1. tetragonal SRO (SrRuO3) (I4/mcm, #140): r2SCAN (remark: doubtful) largest local spin magnetic moment μ_spin 1.122 Bohr magnetons [experiment: SrRuO3 (Pnma): ordered moment = 1.4 μB (for Ru, neutron powder diffraction)]